Calculations on a sheet of W2S3Se (-1% uniaxial strain in its plane, at right angles to a shortest lattice vector) with DFT-PBEsol yield an in-plane lateral strain of 0.203 %.

Calculations on monoclinic OsFeNi$_6$ (C2/m) with MACE-MPA-0 (machine-learned potential) yield an enthalpy of formation of 0.02 eV per atom.

Calculations on tetragonal Au$_2$Cu$_2$InAg (I4mm) with DFT-r2SCAN yield a DOS within ~0.2 eV of E$_F$ of 0.318 states/eV per atom.

Calculations on orthorhombic Ga$_3$InP$_3$Sb (Pmm2) with DFT (LDA) yield an enthalpy of formation of -0.24 eV per atom.

Calculations on zinc-blende GaAs (F-43m) with DFT-PBE yield a Poisson's ratio (Voigt–Reuss–Hill average) of 0.229, a theoretical Vickers hardness (H$_v$, empirical model) of 6.118 GPa, a polycrystalline P-wave velocity of 4.770 km/s, a polycrystalline shear wave velocity of 2.829 km/s and a Debye temperature derived from elastic moduli of 324.6 K. When GaAs (F-43m) is measured, the Poisson's ratio is 0.23, the microindentation hardness is 7.5 GPa, the longitudinal speed of sound is 5.2 km/s (293 K), the transverse speed of sound is 3.35 km/s (300 K) and the Debye temperature is 344 K (zincblende, 300 K).

Calculations on orthorhombic KCdFeF$_6$ (Imma) with PBE+U yield an enthalpy of formation of -2.71 eV per atom.

Calculations on tetragonal Pb$_2$ZrSnO$_6$ (I4/m) (at 8 GPa) with DFT-PBE yield an atomic volume of 13.7 Å^3/atom.

With PBE+U, we obtain for monoclinic TlMn$_3$VO$_6$ (Cm) a magnetic moment of 0.00 μ_B/atom.

With DFT-r2SCAN, we obtain for monoclinic AuCu$_3$Sn$_4$ (P2/m) (remark: doubtful: it includes the strain energy of another functional's geometry) an enthalpy of formation of -0.03 eV per atom.

Calculations on tetragonal Mn$_6$AuAlC$_2$ (P4/mmm) with DFT-PBEsol yield a crystal density of 8.632 g/cm³, a mean NN distance of 2.056 Å, a cell parameter a of 3.797 Å, a unit cell dimension c of 7.705 Å and an average distance from the Au site to its 12 nearest neighbors of 2.765 Å.

Calculations on wurtzite aluminum nitride (+1.5% biaxial strain in the (0001) plane, other dimensions held) with SevenNet-l3i5 (machine-learned potential) yield a strain energy E$_s$ of 7.283 meV per atom and an average in-plane stress (σ$_{xx}$ + σ$_{yy}$)/2 (tensile > 0) of 7.091 GPa.

Calculations on PtAl2 (Fm-3m) (on the lattice of PtIn2) with DFT-PBE (remark: doubtful) yield a Poisson's ratio (Voigt–Reuss–Hill average) of 0.146.

With DFT-PBEsol, we obtain for tetragonal Sr$_3$Ti$_2$SnO$_9$ (P4/mmm) a calculated energy gap of 1.80 eV.

Calculations on Sr2GaSbO6 (Fm-3m) with PET-OMat-S (machine-learned potential) yield a G$_{VRH}$ of 86.23 GPa, a Hill-averaged Young's modulus of 216.2 GPa, a c$_{11}$ of 241.2 GPa, a c$_{12}$ of 99.02 GPa, a c$_{44}$ of 98.10 GPa and a Poisson's ratio (Voigt–Reuss–Hill average) of 0.254.

Calculations on tetragonal Sc$_2$AlN$_3$ (I$\bar{4}$m2) with DFT-r2SCAN yield a conduction-band effective mass of 0.69 m₀.

With DFT-PBEsol, we obtain for tetragonal ordered Ge$_{0.5}$Si$_{2.5}$N$_4$ (I$\bar{4}$) a conduction-band effective mass of 0.66 m₀.

With DFT-PBE, we obtain for RhAuRuAl (Pmmm) (at 9 GPa) a calculated energy gap of 0.00 eV.

Calculations on monoclinic NbWV$_2$O$_8$ (P2/m) with DFT-PBE yield a DOS within ~0.4 eV of E$_F$ of 0.496 states/eV per atom, a DOS spin polarization near E$_F$ of 69.23 % and a maximum local spin moment of 1.632 μB.

With WC, we obtain for RuCoSi2 (P21) (-3% biaxial strain in the (001) plane) a maximum local spin moment of 0.000 μB.

Calculations on a two-dimensional structure of LiO$_4$Br with DFT-PBEsol yield an ionization potential (IP) of 8.30 eV.

Calculations on NaCl-type tin monosulfide with PET-MAD-S 1.6 (machine-learned potential) yield a G$_{VRH}$ of 28.00 GPa, a Hill-averaged Young's modulus of 72.01 GPa, a c$_{11}$ of 131.0 GPa, a c$_{12}$ of 18.58 GPa, a c$_{44}$ of 16.85 GPa and a Poisson's ratio (Voigt–Reuss–Hill average) of 0.286. In the lab, SnS (Pnma) shows a shear modulus of 23.1 GPa (at room temperature, from the speeds of sound, on a sintered polycrystal), a Young's modulus of 39.6 GPa (ultrasonic pulse echo) and a Poisson's ratio of 0.251 (polycrystal, 97% dense, ultrasonic longitudinal and transverse speeds).

With DFT-PBE, we obtain for rock-salt LaS (Fm-3m) (at 1.5 GPa) a DOS within ~0.2 eV of E$_F$ of 0.456 states/eV per atom and an average Fermi velocity of 8.768 10⁵ m/s.

With PET-OMAD-S (machine-learned potential), we obtain for Ruddlesden–Popper Sr3Ti2O7 (I4/mmm) (-1% biaxial strain in the (001) plane) a strain energy E$_s$ of 2.417 meV per atom and an average in-plane stress (σ$_{xx}$ + σ$_{yy}$)/2 (tensile > 0) of -3.113 GPa.

Calculations on monoclinic AlW$_3$Mo$_4$ (P2) with DFT-PBEsol yield a calculated energy gap of 0.00 eV.

Calculations on cubic double perovskite strontium chromium rhenium oxide with DFT-PBE (remark: doubtful) yield an atomic volume of 12.2 Å^3/atom.

Calculations on tetragonal Ca$_4$ZnO$_5$ (I4/mmm) with DFT-PBE yield a crystal density of 3.807 g/cm³, a mean NN distance of 2.266 Å, a cell parameter a of 3.375 Å, a unit cell dimension c of 23.42 Å and an average distance from the Ca site to its 6 nearest neighbors of 2.386 Å.

With DFT-r2SCAN, we obtain for rhombohedral LiScS$_2$ (R$\bar{3}$m) a calculated lowest direct bandgap of 2.797 eV.

Calculations on Pd6GeSi2 (P-62m) with DFT-PBE (remark: doubtful: it includes the strain energy of another functional's geometry) yield an enthalpy of formation of -0.56 eV per atom.

With DFT-PBEsol, we obtain for Mg2ScTa (Pmm2) (-2% biaxial strain in the (001) plane) a cell parameter a of 2.843 Å, a unit cell dimension b of 5.169 Å, a unit cell dimension c of 5.388 Å, a crystal density of 5.756 g/cm³, a mean NN distance of 2.843 Å and a minimum first-shell coordination distance d$_{min}$ of Ta of 2.843 Å.

Calculations on hexagonal TiReSe$_4$ (P$\bar{6}$m2) with PBE+D3(BJ) yield an atomic volume of 20.2 Å^3/atom.

Calculations on YBCO (YBa2Cu3O7) (+1% biaxial strain in the (001) plane) with PET-MAD-S 1.6 (machine-learned potential) yield a strain energy E$_s$ of 2.626 meV per atom and an average in-plane stress (σ$_{xx}$ + σ$_{yy}$)/2 (tensile > 0) of 3.125 GPa.

With DFT (LDA), we obtain for rhombohedral Sr$_2$OSe (R$\bar{3}$m) a conduction-band effective mass of 0.43 m₀.